First-principles data

Within rMS-RPBEl, a (110) film of ytterbium pyrosilicate (Yb2Si2O7) (roughly 11 Å in thickness, outermost O sites occupied by Se) (remark: 4f levels left out) is found to have an IP of 6.56 eV. A N dopant on an O site (NO) in rubidium silver oxide (RbAgO2) (Cmcm, no. 63) (substituted fraction x = 1/16) was studied in DFT-HSE06, where its a-axis lattice constant equals 4.717 Å, its b lattice parameter equals 12.45 Å, its c-axis lattice parameter equals 5.922 Å, its doped-site bond distance d_avg, averaged over the 2 nearest neighbours equals 1.983 Å and its volume change per atom equals 0.482 %. Within DFT-PBEsol, an intermetallic CoPtNi3(110) slab (I4mm, no. 107) (film thickness 7.3 Å) is found to have a mean nearest-neighbor separation of 2.394 Å, a film thickness (nucleus to nucleus) of 5.703 Å and a minimum interatomic distance of 2.333 Å. A (100) film of Cs2MoOF5 (about 10 Å thick ({110} on the underlying cubic axes), with Cl for the outermost F) was studied in DFT-PBEsol, where its E_vac − E_CBM equals 4.21 eV. A neutral Cu-on-Pt antisite (next to 8 Al, 1 Cu and 2 Pt) in Pt4Cu2Al9 (P-1) (30-atom cell, from the pure elements) was studied in MACE-MPA-0 (machine-learned potential), where its energy of formation equals 2.04 eV. hafnium tantalum niobium carbide (Hf3TaNb2C6) (C2/m, no. 12) was studied in DFT-PBEsol, where its lowest optical phonon frequency at Γ (imaginary shown as negative) equals 135.9 cm-1. an ordered InP0.5Sb0.5(10-10) slab (P-3m1, no. 164) (film thickness 6.9 Å) was studied in TM, where its electron work function equals 4.00 eV. Within DFT-r2SCAN, an intermetallic VCo3(111) slab (Pm-3m, no. 221) (film thickness 8.0 Å) (remark: doubtful) is found to have a total magnetic moment per atom of 0.58 μB per atom. Within DFT-r2SCAN, MnP-type iron monoarsenide (Pnma, no. 62) (remark: not the ground state) is found to have a computed band-gap energy of 0.00 eV. In the lab, it shows a band gap of 0 eV (metallic, no gap). Within DFT-r2SCAN, TlMnVCl6 (P312) (remark: doubtful: the run may have ended in a false, metastable or unconverged electronic or spin state) is found to have a D(E) averaged from about 0.2 eV below to about 0.2 eV above EF of 0.589 states/eV per atom and a spin polarization P close to the Fermi level of 100 %. barium tin oxide (BaSn2O3) (Imma, no. 74) was studied in DFT-HSE06, where its computed minimum vertical band gap equals 1.447 eV. a La6PSb5(010) slab (C2/m, no. 12) (film thickness 20.3 Å) was studied in r2SCAN+SOC, where its D(E) averaged from about 0.2 eV below to about 0.2 eV above EF equals 0.205 states/eV per atom.